[HSE06@PBE] Li2 O6 W1 Zr1 in No. 146: calculated energy gap = 4.97 eV
[revTPSS] Br6 Li1 Nb1 in No. 148: calculated energy gap = 1.30 eV
[HSE06@PBE] lead monoxide in No. 31, (010) plane strained biaxially by -0.75%: calculated energy gap = 2.57 eV [lab value: unstrained PbO (tetragonal alpha-PbO, P4/nmm): band gap = 1.9 eV (optical measurement)]
[LDA] Ge1 O8 Si1 Sn2 in No. 65, ε_[010] = +1.5%, uniaxial: calculated energy gap = 1.07 eV
[GLLB-SC] InSe, sheet: calculated energy gap = 2.90 eV
[PBE0@PBE] ordered Hf0.5Zr0.5O2 in No. 115, +1.5% (001) biaxial strain, out-of-plane dimension fixed: calculated energy gap = 6.77 eV
[PBE] Hf2 S6 V1, 2D slab: calculated energy gap = 0.00 eV
[WC] SiO2 in P6222: calculated energy gap = 5.96 eV [lab value: SiO2 (P3221): optical gap = 9.65 eV (low-loss EELS onset)]
[PBE+D3(BJ)] tetradymite-type Bi2SeTe2 (remark: doubtful: the gap is so narrow that the bands may be crossed or inverted): calculated energy gap = 0.05 eV [lab value: band gap = 0.3 eV]
[GW (G0W0@PBE)] tausonite (strontium titanium oxide): calculated energy gap = 3.30 eV [lab value: band gap = 3.3 eV (perovskite)]
[r2SCAN0] orthorhombic CaTiO3 in Pnma, -1% uniaxial strain along [001]: calculated energy gap = 4.96 eV [lab value: unstrained CaTiO3 (Pnma): band gap = 3.5 eV (powder)]
[PBE] HfVO4 in I-4m2, -3% biaxial strain in the (001) plane: calculated energy gap = 0.00 eV
[GW (G0W0@PBEsol)] cubic BaTiO3 in Pm-3m, +2% biaxial strain in the (111) plane: calculated energy gap = 2.89 eV [lab value: unstrained BaTiO3 (Pm-3m): band gap = 3.41 eV (thermal gap from high-temperature equilibrium conductivity (above 600 C), conductivity minimum vs PO2)]
[PBE] Ba2 La1 O6 Ta1 in No. 12: calculated energy gap = 3.61 eV
[HSEsol] Hf2 K1 La1 O6 in No. 38: calculated energy gap = 5.06 eV
[r²SCAN] Bi3 La1 O8 in No. 8, +4.5% (100) biaxial strain, out-of-plane dimension fixed: calculated energy gap = 0.93 eV
[PBE] ScAl2 in Fd-3m, on the lattice of YAl2: calculated energy gap = 0.00 eV [lab value: unstrained ScAl2 (C15 (Cu2Mg type), Fd-3m): band gap = 0 eV (a metal, no gap)]
[HSE06@PBE] Hg1 O4 Sn2 Zn1 in No. 44, at 3 GPa (remark: doubtful): calculated energy gap = 0.21 eV
[HSE06@PBE] Hf2 S5 Se1 Zr1 in No. 156, (0001) plane strained biaxially by -1.5%: calculated energy gap = 1.15 eV
[GW (G0W0@PBEsol)] W2SeTe3 in P3m1: calculated energy gap = 1.03 eV
[PBEsol] Pb2TeSe5 in C2/c: calculated energy gap = 0.18 eV
[GW (G0W0@PBE)] beta-HScO2: calculated energy gap = 6.86 eV
[PBEsol] ordered Sn0.5Si0.5C in No. 156, (0001) plane strained biaxially by +1.2%: calculated energy gap = 1.01 eV
[PBEsol+D3(BJ)] Ag1 Cs1 H4 O5 S1 in No. 8: calculated energy gap = 2.98 eV